When rutile (titanium dioxide) is calculated with r2SCANh, the E_f is -3.35 eV per atom. Measurements on TiO2 (P42/mnm) find a formation enthalpy of -218 kcal/mol, or -3.151 eV/atom (rutile, 298 K).
We ran r2SCAN+rVV10 on ordered In0.125Al0.875Sb [C2] and found that its calculated density is 4.45 g/cm^3, its energy relative to competing phases is 1 meV atom⁻¹ and its energy of cohesion is 3.43 eV per atom.
We ran r2SCAN+rVV10 on Bi2NiO4 [P21/c] and found that its calculated bandgap is 1.79 eV.
When Fe6NiGaN [F-43m] is calculated with r2SCAN, the E_f is -0.01 eV per atom.
We ran r2SCAN on CoPt8 [I4/mmm] and found that its site magnetic moment (max.) is 2.35 μB, its saturation magnetization is 0.37 T, its absolute value of the spin polarization at EF is 16 % and its min(E_non-FM) − EFM is 18 meV per magnetic atom.
We ran HSE06 on ordered Mg0.25Zn0.75O [Pmn21] and found that its calculated bandgap is 3.19 eV. Experimentally, Mg0.25Zn0.75O (alloy, wurtzite, P63mc) has a band gap of 3.8 eV (film, 300 K, optical absorption).
We ran r2SCAN+rVV10 on MgS5Br4 [P1] and found that its E_f is -0.46 eV per atom.
We ran r2SCAN on the LuCo2B2 (001) surface [I4/mmm] (alternative termination, non-spin-polarized) and found that its electron work function is 2.13 eV.
When the ZnGaGeN3 (010) surface [Cc] is calculated with r2SCAN+rVV10, the surface energy is 1.97 J m⁻².
We ran r2SCAN on Lu3HfV4O12 [P21/m] and found that its cell volume per atom is 11.1 A^3/atom.
We ran r2SCAN+rVV10 on NdRuSi [P4/nmm] and found that its shear modulus of elasticity is 51 GPa and its elastic modulus (E) is 128 GPa.
We ran r2SCAN on the V_Ca^× defect in CaNd2Os3Si9 [Fmm2] (remark: 4f moments left out) and found that its vacancy-induced change in total magnetic moment is 0.00 μB.
When Sc2CI2 [P-3m1] is calculated with r2SCAN+D4, the interlayer sliding barrier is 0.87 meV/Å² and the sliding barrier ΔE_slide (larger value if there are two inequivalent gaps) is 0.87 meV/Å².
When BaAl2Si3S10 [P4/mcc] is calculated with HSE06, the calculated bandgap is 3.97 eV.
When LiZn2BO4 [I-4] is calculated with r2SCAN, the cell volume per atom is 9.3 A^3/atom.
We ran r2SCAN on Cs2Ba4CuZn4Ge5Si24 [I-4] and found that its calculated density is 4.17 g/cm^3, its energy relative to competing phases is 27 meV atom⁻¹, its energy of cohesion is 3.97 eV per atom and its N(EF) is 0.27 per eV per atom.
We ran r2SCAN on MgFeGe2 [Pbam] and found that its cell volume per atom is 15.7 A^3/atom.
When Pb2O3 [P21/c] is calculated with HSE06, the calculated bandgap is 2.07 eV.
We ran r2SCAN+rVV10 on Cd2ZnBeS4 [I-4] and found that its magnetic moment is 0.00 μB/atom.
When the ScHfO3F (100) surface [P21/c] is calculated with r2SCAN, the surface energy is 0.83 J m⁻².
When the MgIr2O6 (100) surface [P42/mnm] is calculated with r2SCAN, the electron work function is 6.20 eV.
We ran r2SCAN on the GaHf3N2 (10-10) surface [P63/mmc] and found that its electron work function is 3.31 eV.
We ran r2SCAN on ordered Mg0.5Zn0.5As2 [F222] and found that its hydrogenic acceptor ionization energy EA is 20.5 meV, its effective Bohr radius of a hydrogenic acceptor is 23.3 angstrom and its static dielectric constant for point-charge screening is 14.9.
When Zr5H4S2 [I4/mmm] is calculated with r2SCAN, the cell volume per atom is 13.9 A^3/atom.
We ran r2SCAN+U on NaNi3O6 [C2/m] and found that its cell volume per atom is 11.5 A^3/atom.
When monoclinic LuAM is calculated with an estimate of Ce³⁺'s light (r2SCAN+U ΔSCF and a learned potential's force constants, scaled to measurement), the predicted energy of the 5d–4f luminescence of Ce³⁺ is 2.91 eV.
When ReN2H [P3m1] is calculated with HSE06, the calculated minimum direct band gap is 2.65 eV.
We ran r2SCAN on LiNb8O11 [P-3m1] and found that its E_f is -2.17 eV per atom.
When AgNb2Se4 [Cmce] is calculated with r2SCAN, the cell volume per atom is 22.9 A^3/atom.
When Rb3In4I7 [R3] is calculated with HSE06, the magnetic moment is 0.00 μB/atom.
We ran r2SCAN+rVV10 on spinel CdSc2S4 and found that its shear modulus of elasticity is 26 GPa and its elastic modulus (E) is 70 GPa.
When Pt14CuGe [P-1] (non-spin-polarized) is calculated with r2SCAN, the E_f is -0.09 eV per atom.